crystal, space group, system, observed, theory, remark, result
BaBeS4, P21/c, -, -, PBEsol, doubtful: it includes the strain energy of another functional's geometry, formation enthalpy -0.80 eV/atom
Pt3Ni5Si4, P3m1, -, -, PET-OMat-S (machine-learned potential), -, cell volume per atom 12.8 Å³ per atom
PbGe, I-4m2, -, -, LDA, -, D(E) averaged from about 0.2 eV below to about 0.2 eV above EF 0.549 states/eV per atom; average Fermi velocity 11.25 10⁵ m/s
Ba2SrTi3O9, Pmm2, -2.4% uniaxial deformation along [001], -, SevenNet-l3i5+D3(BJ) (machine-learned potential), -, cell volume per atom 12.6 Å³ per atom
TaNb2WB4, R3m, -, -, PET-OMAD-S (machine-learned potential), -, polycrystalline shear modulus in the Voigt-Reuss-Hill approximation 152.3 GPa; VRH-averaged elastic modulus E 377.1 GPa; elastic constant C11 432.7 GPa; elastic constant C12 125.4 GPa; elastic constant C13 160.0 GPa; elastic constant C33 399.3 GPa
InGa3O6, R3, -2.4% biaxial strain in the (0001) plane, -, PBEsol, -, unit cell dimension a 5.012 Å; c-axis lattice parameter 13.98 Å; density 6.879 g/cm^3; average nearest-neighbour interatomic distance 1.934 Å; shortest O nearest-neighbour distance 1.908 Å; longest O bond length in the first coordination shell 2.247 Å
dhcp Al, P63/mmc, P = 3 GPa, -, PET-OMAD-S (machine-learned potential), without LO-TO splitting, highest-frequency Γ mode without LO–TO splitting 331 cm⁻¹
ordered Zr0.5Ti0.5CoAs, P-4m2, -, -, BLYP, -, lowest Γ-point phonon frequency excluding acoustic modes (imaginary reported as negative) 130.5 cm⁻¹
TaRuP2, Pmm2, lattice parameters set to TaNbP2 values, -, LDA, doubtful, average Fermi velocity 3.292 10⁵ m/s
YSc2BN4, I-4m2, -, -, PET-OMAD-S (machine-learned potential), -, cell volume per atom 11.2 Å³ per atom
PbZnSSe, P3m1, -, -, PBE, without LO-TO splitting, highest-frequency Γ mode without LO–TO splitting 278 cm⁻¹
NaCu3Ru2S6, C2/m, -, -, rev-vdW-DF2, -, D(E) averaged from about 0.4 eV below to about 0.4 eV above EF 0.559 states/eV per atom
chalcopyrite MgSnAs2, -, -, -, PBE, -, density 4.254 g/cm^3; average nearest-neighbour interatomic distance 2.645 Å; unit cell dimension a 6.152 Å; c-axis lattice parameter 12.08 Å; mean bond length between the Sn site and its 4 nearest neighbours 2.654 Å
cubic BP, -, -1.5% uniaxial deformation along [111], "unstrained BP (F-43m): density = 2.971 g/cm³; unstrained BP (zinc blende, F-43m): a = 4.538 Å (single crystal, 100 K, single-crystal XRD)", PBEsol, -, unit cell dimension a 4.503 Å; density 3.041 g/cm^3; average nearest-neighbour interatomic distance 1.937 Å; shortest P nearest-neighbour distance 1.937 Å; longest P bond length in the first coordination shell 1.954 Å; mean transverse normal strain 0.151 %
TiVO4, I-4m2, +3.6% uniaxial deformation along [001], -, r2SCAN, -, magnetization M 0.17 μ_B/atom
Nb2S5, Cmmm, -, -, PBE, -, cell volume per atom 24.8 Å³ per atom
CrMnB8, P2/m, -, -, PET-OMat-S (machine-learned potential), -, cell volume per atom 7.3 Å³ per atom
ordered BaZr0.5Ti0.5O3, P4/mmm, +3% uniaxial deformation along [001], -, PET-OMat-S (machine-learned potential), -, strain-induced change in total energy 8.589 meV per atom; tension-positive uniaxial stress 6.209 GPa
ZnSc2O4, Fd-3m, -, -, MACE-MPA-0 (machine-learned potential), -, polycrystalline shear modulus in the Voigt-Reuss-Hill approximation 70.01 GPa; VRH-averaged elastic modulus E 183.0 GPa; elastic constant C11 224.4 GPa; elastic constant C12 124.5 GPa; elastic constant C44 87.82 GPa; Poisson's ratio (Hill) 0.307
PtCo2Ni, P4/mmm, -, -, MACE-MPA-0 (machine-learned potential), without LO-TO splitting, highest-frequency Γ mode without LO–TO splitting 218 cm⁻¹
Pb2SSe, -, "sheet, +1% biaxial strain in its plane", -, LDA (VWN), doubtful, hole effective mass (harmonic mean over directions) 0.185 mₑ
cubic CoZrF6, Fm-3m, -, -, PBEsol, -, magnetization M 0.38 μ_B/atom
ordered Sr0.5Ca0.5PbO3, P4/mmm, -, -, PBE, doubtful, D(E) averaged from about 0.2 eV below to about 0.2 eV above EF 0.077 states/eV per atom
wurtzite AlN, P63mc, -, bulk modulus = 207.9 GPa (hexagonal), r2SCAN, -, K0 212 GPa
PbNb2O6, R3, +1% isotropic strain within the (0001) plane, -, PBE, -, out-of-plane strain normal to (0001) -0.067 %
half-Heusler ZrCoBi, -, -, -, PBEsol, -, conduction-band effective mass 1.61 mₑ
NbOCl3, P42/mnm, at 3 GPa, -, r2SCAN+D3(BJ), -, conduction-band effective mass 1.02 mₑ
Ba3Mg2Bi3, P-4m2, lattice parameters set to Ba3La2Bi3 values, -, PBE, -, computed band gap Eg 0.00 eV
C, Fd-3m, "under biaxial strain of +3% in the (110) plane, other dimensions fixed", "unstrained C (diamond, Fd-3m): highest zone-centre phonon = 1332 cm⁻¹ (single crystal, T2g, Raman)", PBE, without LO-TO splitting, highest-frequency Γ mode without LO–TO splitting 1264 cm⁻¹
Rb4HCl3, P4/mmm, "-1.5% biaxial strain in the (100) plane, other dimensions held", -, PBEsol, -, computed smallest direct gap 3.473 eV
CaPbTi2O6, Pmm2, -, -, PBE+U, doubtful: it relaxed to a cell whose proportions differ from the given one's by over 8%, hole effective mass (harmonic mean over directions) 1.545 mₑ
CuInIr4O8, F-43m, +2.4% uniaxial deformation along [110], -, LDA, -, D(E) averaged from about 0.4 eV below to about 0.4 eV above EF 0.345 states/eV per atom